Within HSE06@PBE, the (100) surface of Sr2Ca2SiGe in Pmn21 (9.8 Å film) is found to have an ionization energy of 3.1 eV. Within r2SCAN+D3(BJ), a nanosheet of monoclinic Bi2Sb2Se3Te3 in No. 6 (2-layer slab) (remark: doubtful) is found to have an ionization energy of 4.8 eV. The (001) facet of monoclinic NbNiO4 in No. 13 (7.5 Å thin film) was studied in optB88-vdW, where its ionization energy equals 7.0 eV. A (0001) thin film of GeO2 (thickness ~10 Å, S replacing the outermost O atoms) was studied in PBEsol, where its ionization energy equals 5.5 eV. The (110) surface of zinc-blende ZnS in F-43m (3.9 Å film) was studied in HSE06@PBE, where its ionization energy equals 7.0 eV. As measured, it has an ionisation energy of 7.5 eV ((110) face, photoemission). The (11-20) facet of rhombohedral LuNi2Sb2Sc in No. 160 (4.3 Å thin film) was studied in PBE, where its ionization energy equals 3.6 eV. The (100) surface of Sr2ZrTiO6 in I4/m (8.4 Å film) was studied in PBEsol, where its ionization energy equals 6.1 eV. Within LDA, the (0001) facet of beta-N4Si3 (7.3 Å thin film) is found to have an ionization energy of 6.0 eV. Within PBE, the (001) facet of orthorhombic-I HfO2 in No. 61 (15.1 Å thin film) is found to have an ionization energy of 7.2 eV. Within SCAN, the (11-20) facet of rhombohedral Cl2CsNa in No. 166 (6.7 Å thin film) is found to have an ionization energy of 5.8 eV. The (11-20) facet of rhombohedral GaInN2 in No. 160 (5.0 Å thin film) was studied in PBEsol, where its ionization energy equals 5.2 eV. Within PBE, the (100) facet of orthorhombic O2SZn3 in No. 44 (3.5 Å thin film) is found to have an ionization energy of 6.2 eV. Within LDA, a sheet of Hf3Zr2S10 in C2/m (2 layers) is found to have an ionization energy of 6.5 eV. The (11-20) surface of SrCdSnH2 in P3m1 (14.2 Å film) was studied in LDA, where its ionization energy equals 4.3 eV. Within PBE+D3(BJ), a nanosheet of monoclinic MoS4W in No. 8 (1 monolayer) is found to have an ionization energy of 5.8 eV. Within PBE, the (010) facet of monoclinic AlBN2 in No. 8 (6.8 Å thin film) is found to have an ionization energy of 4.6 eV. Within LAK, the (010) facet of orthorhombic AlAsGa2Sb2 in No. 44 (8.6 Å thin film) is found to have an ionization energy of 4.8 eV. Within HSE06@PBE, an arsenic atom occupying a selenium lattice site (As_{Se}) (site 5 of 5) in a sheet of Ga6SSe5 (1 of 15 replaced) (remark: doubtful) is found to have an ionization energy of 5.9 eV. Within PBE, a nanosheet of GaIn5Se2Te4 is found to have an ionization energy of 5.5 eV. Within PBEsol, the (10-10) facet of trigonal Al2Ga3N6Sc in No. 157 (14.5 Å thin film) is found to have an ionization energy of 6.0 eV. The (11-20) facet of trigonal AlB3N4 in No. 156 (6.7 Å thin film) was studied in LDA, where its ionization energy equals 5.7 eV. The (110) surface of beta-Y2Si2O7 in C2/m (16.3 Å film) was studied in PBE0@PBE, where its ionization energy equals 8.0 eV. A nanosheet of monoclinic Ge2SSe in No. 11 (4-layer slab) was studied in r2SCAN, where its ionization energy equals 4.9 eV. Experiment gives Ge2SSe (alloy, Pnma) an ionisation energy of 5.6 eV (XPS). Within PBEsol, the (010) facet of orthorhombic O3PdSr2 in No. 71 (7.9 Å thin film) is found to have an ionization energy of 3.4 eV.